Q: What does r2SCAN0 give for half-Heusler ScRhTe?
A: The cell volume per atom is 20.3 Å³/atom.

Task: estimate the r2SCAN+D3(BJ) result for 3R-WS2 in R3m (-1.2% uniaxial strain along [1-100]).
Answer: cell volume per atom 17.8 Å³/atom
When unstrained WS2 (R3m) is measured, the volume is 17.74 Å³/atom (diffraction).

Q: What does DFT-LDA give for MgLaScCd in F-43m?
A: The cell volume per atom is 25.1 Å³/atom.

Q: What does DFT (PBEsol) give for InGa3AlSb5 in R3m?
A: The cell volume per atom is 29.9 Å³/atom.

Task: estimate the HSE06 hybrid DFT result for rhombohedral Cd$_{3}$ZnSTe$_{3}$ in R3m, No. 160.
Answer: cell volume per atom 31.1 Å³/atom

Task: estimate the optB86b-vdW result for hexagonal CsC$_{8}$ in P6/mmm, No. 191.
Answer: cell volume per atom 14.2 Å³/atom

Q: What does SG4 give for rhombohedral PdSnS$_{2}$ in R-3m, No. 166?
A: The cell volume per atom is 18.0 Å³/atom.

Task: estimate the rev-vdW-DF2 result for monoclinic Pb$_{3}$Zn$_{2}$Se$_{2}$Te$_{3}$ in Cm, No. 8.
Answer: cell volume per atom 33.0 Å³/atom